Simulation summary

compound	space group	theory	K0 [GPa]	experiment
FeO3	Im-3, cubic	r2SCAN	163	-
AlB2-type CrB2	-	PBEsol	276	bulk modulus 230 GPa (powder, high-pressure X-ray diffraction)
HfTi2C3	Immm, orthorhombic	r2SCAN	252	-
Mg3VO4	R-3m	r2SCAN	172	-
RbBaNiIrO6	R-3m, rhombohedral	r2SCAN	99	-
FeCoSi	P-62m	r2SCAN	204	-
CoBeB	Pna21	r2SCAN	237	-
Sc4In2O9	P-3c1	r2SCAN	185	-
KBa4B3N6	Im-3m, cubic	r2SCAN	67	-
CaCo3B2	P6/mmm, hexagonal	r2SCAN	200	-
Ti3TaFe2Ru6Ge4	R-3m, rhombohedral	r2SCAN	228	-
LuFeC	P42/mmc, tetragonal	r2SCAN	124	-
α-LiMgP	-	r2SCAN	57	-
Lu6CdSnO12	R3, rhombohedral	r2SCAN	166	-
La3Al7	Cmcm	r2SCAN	65	-
Al2WO6	P-31m, trigonal	r2SCAN+U	271	-